{"compound": "HfSi6", "space_group": "Pmn21", "method": "r2SCAN meta-GGA", "volume [Å^3/atom]": 19.3}
{"compound": "Sc3N", "space_group": "I4/mmm", "method": "r2SCAN meta-GGA", "remark": "the magnetic order is undecided", "net magnetization [μB per atom]": 0.43}
{"compound": "orthorhombic AuTh3AsSe (103) surface", "space_group": "#44", "method": "r2SCAN+rVV10", "surface energy [J/m²]": 1.09}
{"compound": "tetragonal CuZn2P2O8", "space_group": "#108", "method": "r2SCAN meta-GGA", "crystallographic density D_x [g/cc]": 3.56, "formation energy with respect to competing phases [meV/atom]": 40, "cohesive energy [eV per atom]": 4.75}
{"compound": "Sc4MnRuIn2", "space_group": "P4/mmm", "method": "r2SCAN meta-GGA", "shear modulus G [GPa]": 36, "Young's modulus [GPa]": 95}
{"compound": "orthorhombic SnGaNO4", "space_group": "#31", "method": "r2SCAN+rVV10", "formation energy from the elements [eV per atom]": -1.60}
{"compound": "orthorhombic Al3Fe3Ba3Li6As8P", "space_group": "#59", "method": "r2SCAN meta-GGA", "shear modulus G [GPa]": 36, "Young's modulus [GPa]": 87}
{"compound": "tetragonal Pd3IrFeMn3", "space_group": "#99", "method": "r2SCAN meta-GGA", "remark": "the magnetic order is undecided", "net magnetization [μB per atom]": 1.02}
{"compound": "orthorhombic Zn2Y2O5", "space_group": "#29", "method": "r2SCAN meta-GGA", "formation energy from the elements [eV per atom]": -2.80}
{"compound": "BaZn2AsP", "space_group": "P21/c", "method": "r2SCAN meta-GGA", "formation energy from the elements [eV per atom]": -0.80}
{"compound": "monoclinic Bi3O4", "space_group": "#15", "method": "r2SCAN+rVV10", "crystallographic density D_x [g/cc]": 9.06, "formation energy with respect to competing phases [meV/atom]": 47, "cohesive energy [eV per atom]": 3.95}
{"compound": "monoclinic CuSiO3", "space_group": "#14", "method": "r2SCAN+U", "volume [Å^3/atom]": 11.1, "experiment": "CuSiO3 (R-3): volume 15.50 Å³/atom (diffraction)"}